First-principles data

compound  space group  functional  volume [Å³ per atom]  measured
GdIn₃O₆  I2₁2₁2₁  DFT-r2SCAN  14  -
BiCuFO₂  Cc  r²SCAN+rVV10  13  -
O₄SnTi₂  Pmma  r²SCAN+U+rVV10  13  -
Co₂CuInMnSi  Cm  DFT-r2SCAN  13  -
Cs₂F₆RbSc  Fm-3m  DFT-r2SCAN  21  -
GeS₂  P4₂/nmc  r²SCAN+rVV10  22  GeS2 (I-42d): volume 22.88 Å³/atom (diffraction)
AlHfPt₄  P4/mmm  DFT-r2SCAN  15  -
Ti3SiO8  Pnn2  r²SCAN+U  10  -